{"compound": "Ba₃Er₂P₄S₁₆", "space_group": "Pbcn", "method": "HSE06+D3", "formation energy [eV per atom]": -1.39}
{"compound": "Na₂CdSnS₄", "space_group": "C2", "method": "PBE", "formation energy [eV per atom]": -0.81}
{"compound": "stannite CZGeSe", "space_group": "I4̄2m", "method": "PBEsol", "formation energy [eV per atom]": -0.34}
{"compound": "α-chromium sesquioxide", "method": "r2SCAN", "formation energy [eV per atom]": -2.44, "experiment": "formation enthalpy = -272.4 kcal/mol (eskolaite, 298 K)"}
{"compound": "calcium diiodide", "space_group": "P3̄m1", "method": "BEEF-vdW", "formation energy [eV per atom]": -1.69, "experiment": "formation enthalpy = -535.9 kJ/mol (298 K)"}
{"compound": "α-iron tetraphosphide", "method": "B3LYP", "formation energy [eV per atom]": -0.22}
{"compound": "yttrium tetraboride", "space_group": "P4/mbm", "method": "LDA", "formation energy [eV per atom]": -0.64, "experiment": "formation enthalpy = -261.7 kJ/mol (UB4 type, 298 K, reaction calorimetry with Pt)"}
{"compound": "ScCl3", "space_group": "R-3", "method": "optB86b-vdW", "formation energy [eV per atom]": -2.36, "experiment": "formation enthalpy = -925.1 kJ/mol (298 K)"}
{"compound": "C15 GdPt₂", "method": "B3LYP", "formation energy [eV per atom]": -1.23, "experiment": "formation enthalpy = -299.9 kJ/mol (powder, direct synthesis calorimetry)"}
{"compound": "Ba₂BiInS₅", "space_group": "Cmc2₁", "method": "HSE06", "formation energy [eV per atom]": -1.39}
{"compound": "rock-salt strontium monoxide", "method": "HSE06+D3", "formation energy [eV per atom]": -2.96, "experiment": "formation enthalpy = -592 kJ/mol (298 K, Kubaschewski thermochemical tables)"}
{"compound": "bixbyite-type dithallium trioxide", "method": "r2SCAN+rVV10, corrected for spin-orbit coupling", "formation energy [eV per atom]": -0.81, "experiment": "formation enthalpy = -395 kJ/mol (C-M2O3 type, 298 K)"}
{"compound": "beta-manganese monoboride", "method": "PBEsol", "formation energy [eV per atom]": -0.51, "experiment": "formation enthalpy = -75.3 kJ/mol (orthorhombic, 298.15 K)"}
{"compound": "indium sesquitelluride", "space_group": "Imm2", "method": "LDA", "formation energy [eV per atom]": -0.24, "experiment": "In2Te3 (F-43m): formation enthalpy = -191.6 kJ/mol (298.15 K)"}
{"compound": "Rh₂TiSn", "space_group": "I4/mmm", "method": "rVV10", "formation energy [eV per atom]": -0.67}
{"compound": "aurous iodide", "space_group": "P4₂/ncm", "method": "HSEsol", "formation energy [eV per atom]": -0.08, "experiment": "formation enthalpy = 0.2 kcal/mol (298 K)"}
{"compound": "pyrochlore yttrium dititanate", "space_group": "Fd3̄m", "method": "PBE", "formation energy [eV per atom]": -3.33, "experiment": "formation enthalpy = -3870 kJ/mol (powder, 298.15 K, oxide melt solution calorimetry)"}
{"compound": "defect chalcopyrite cadmium indium telluride", "method": "r2SCAN, corrected for spin-orbit coupling", "formation energy [eV per atom]": -0.51}
{"compound": "olivine-type Cd2GeO4", "space_group": "Pnma", "method": "MS2", "formation energy [eV per atom]": -1.42}
{"compound": "KAg2PS4", "space_group": "I-42m", "method": "r2SCAN", "formation energy [eV per atom]": -0.59}
{"compound": "scandium orthoaluminate perovskite", "space_group": "Pnma", "method": "HSE06+D3", "formation energy [eV per atom]": -3.53}
{"compound": "rock-salt ytterbium(II) sulfide", "space_group": "Fm3̄m", "method": "B3LYP", "formation energy [eV per atom]": -2.34, "experiment": "formation enthalpy = -97.9 kcal/mol (298 K)"}
{"compound": "MnSiO3", "space_group": "P21/c", "method": "BEEF-vdW", "formation energy [eV per atom]": -2.30, "experiment": "MnSiO3 (P-1): formation enthalpy = -1320.9 kJ/mol (298 K)"}
{"compound": "tetrachlorotitanium", "space_group": "P2₁/c", "method": "LAK", "formation energy [eV per atom]": -1.93}